First-principles data

crystal & space group & theory & V/N [A^3/atom] & lab value \\
\hline
hafnium dioxide (HfO₂) & C2/m & GGA-PBEsol & 14.3 & HfO2 (P21/c): volume 11.53 Å³/atom (diffraction) \\
BAl₂PAs₂ & I-4m2 & PET-MAD-S 1.6 (machine-learned potential) & 19.0 & - \\